Computed values

formula  space group  theory  volume [Å³ per atom]  measured
Mo2 Ti2 V1  R-3m, No. 166  DFT (r2SCAN)  15  -
B1 Cu8 Ga7 O16  P1, No. 1  DFT (r2SCAN)  11  -
Cu28 La3 Lu1 O48  Fm-3, No. 202  r²SCAN+U  10  -
Ge1 Sc3  P4_2/n, No. 86  r²SCAN+rVV10  22  -
zinc-blende magnesium telluride  -  hybrid DFT (HSE06)  34  MgTe (P63mc): volume 33.00 Å³/atom (diffraction)
CaYAlO4  R3m  DFT (r2SCAN)  13  -
As1 S1 Sc1  Pnma, No. 62  DFT (r2SCAN)  18  -
Hf2 N3 Y2  C2/m, No. 12  r²SCAN+rVV10  15  -